crystal & symmetry & case & functional & volume per atom [Å3/atom] & observed \\
\hline
ordered Sn$_{0.0625}$Ge$_{0.0625}$Si$_{0.875}$ & P$\bar{4}$2m & biaxially strained by +0.8% in the (001) plane & DFT-PBE & 22 & - \\
WMoAgAl$_5$ & P4/mmm & biaxially strained by +3.6% in the (100) plane & DFT (LDA) & 15 & - \\
WNb & Pm-3m & - & DFT-PBE & 17 & - \\
gallium arsenide & P6$_3$/mmc & - & CHGNet 0.3.0 (machine-learned potential) & 20 & GaAs (F-43m): volume 22.59 Å³/atom (diffraction) \\
SrMnSi$_2$ & I4/mmm & external pressure of 4 GPa & DFT-PBE & 20 & - \\
cubic perovskite lead metastannate & - & - & DFT-PBE & 14 & PbSnO3 (Fd-3m): volume 15.39 Å³/atom (diffraction) \\
cubic cobalt hexafluorozirconate & Fm$\bar{3}$m & - & MACE-MPA-0 (machine-learned potential) & 17 & volume 15.93 Å³/atom (diffraction) \\
HfZr$_2$O$_6$ & P$\bar{3}$m1 & - & DFT-PBEsol & 11 & - \\
ordered Hf$_{0.4}$Ti$_{0.6}$N & C2/m & +1.5% [001] uniaxial strain & PET-OMat-S (machine-learned potential) & 11 & - \\
ordered Sc$_{0.75}$In$_{0.25}$N & Pm$\bar{3}$m & - & DFT (LDA) & 11 & - \\
TiAl2 & Cmmm & -2% uniaxial strain along [010] & DFT-PBE & 16 & unstrained TiAl2 (Cmmm): volume 16.09 Å³/atom (diffraction) \\
Mg2AsBr & R3m & - & vdW-DF & 31 & - \\
MnFeNi & P3m1 & -0.75% uniaxial strain along [0001] & MEAM (force field) & 12 & - \\
Y$_2$ScAlO$_6$ & P$\bar{6}$m2 & external pressure of 1.5 GPa & DFT-PBE & 13 & - \\
BiMn2InO6 & R3 & - & CHGNet 0.3.0 (machine-learned potential) & 13 & - \\
C$_2$Si$_3$ & Cm & -3.6% [100] uniaxial strain & non-SCC DFTB (tight binding) & 13 & - \\
alpha-cristobalite silica & - & - & DFT-PBEsol & 15 & volume 14.40 Å³/atom (338 K, diffraction) \\
YNbO4 & P-4m2 & - & DFT (LDA) & 11 & YNbO4 (C2/c): volume 12.22 Å³/atom (diffraction) \\
stannite Cu$_2$HgSnSe$_4$ & I$\bar{4}$2m & - & DFT-PBE & 26 & volume 24.25 Å³/atom (diffraction) \\
TaNbCN & Cm & +1.2% [100] uniaxial strain & optB88-vdW & 11 & - \\
ordered Mg$_{0.5}$Zn$_{0.5}$Te & P3m1 & biaxially strained by +1.2% in the (0001) plane & PBE+D3 & 31 & - \\
SnGe$_9$Si$_2$ & P3m1 & biaxially strained by +2.4% in the (0001) plane & GFN1-xTB (tight binding) & 25 & - \\
lithium hafnate & C2/c & - & DFT-PBE & 10 & - \\
AlGa$_2$N$_3$ & Imm2 & external pressure of 8 GPa & DFT-r2SCAN & 11 & - \\
Li$_2$FeP$_2$S$_6$ & P312 & biaxially strained by +0.5% in the (0001) plane & MACE-MPA-0 (machine-learned potential) & 19 & - \\
α-boron suboxide & - & - & MACE-MPA-0 (machine-learned potential) & 7 & volume 7.37 Å³/atom (diffraction) \\
ordered BaZr$_{0.5}$Ti$_{0.5}$O$_3$ & P4/mmm & biaxially strained by -1.5% in the (001) plane & MACE-MPA-0 (machine-learned potential) & 14 & - \\
HfZr3 & P63/mmc & -1.6% biaxial strain in the (0001) plane & DFT-PBEsol & 22 & - \\
Li5NCl2 & R-3m & +0.75% uniaxial strain along [1-100] & optB88-vdW & 14 & - \\
ordered Cd$_{0.5}$Zn$_{0.5}$O & P3m1 & biaxially strained by -0.75% in the (10$\bar{1}$0) plane & PBEsol+U & 14 & - \\
V$_4$PdAs & P4/mcc & - & DFT-PBE & 15 & - \\
Pb$_2$BiAsS$_6$ & C2/m & - & DFT-PBE & 25 & - \\